Computed values

| formula | space group | system | theory | remark | result | experiment |
|---|---|---|---|---|---|---|
| Zn₄PbSe₅ | I4/mmm | - | PBE | - | density of states within about 0.2 eV of the Fermi level 0.189 states/eV per atom | - |
| SnCdLi₂Si₂ | R3m | - | r²SCAN | doubtful: it includes the strain energy of another functional's geometry | energy of formation -0.10 eV per atom | - |
| NiBe₁₂ | I4/mmm | - | PBE | - | bulk modulus 123 GPa | - |
| PbHgGd | P6₃/mmc | - | PBE | - | largest spin moment on one atom 6.808 μB | - |
| ordered Si₀.₅Ge₀.₅ | P3m1 | +0.75% shear strain between [1-100] and [0001] | GFN1-xTB (tight binding) | - | hole mass (harmonic mean over directions) 0.184 m_e; energy relative to the unstrained cell 0.146 meV/atom; shear stress 0.241 GPa | - |
| Ga3AlAs2Bi2 | Cm | - | PBEsol | - | density 6.199 g/cm³; mean distance to the nearest neighbour 2.528 Å; lattice constant a 14.01 Å; lattice constant b 4.236 Å; lattice constant c 7.368 Å; β of the conventional cell 99.97 ° | - |
| ordered Zr₀.₅Ti₀.₅S₂ | I4̄m2 | - | PET-OMAD-S (machine-learned potential) | - | volume 21.0 Å³ per atom | - |
| MgFe2O4 | Fd-3m | - | CHGNet 0.3.0 (machine-learned potential) | not the ground state | bulk modulus 109 GPa | bulk modulus 182 GPa (inverse spinel, powder) |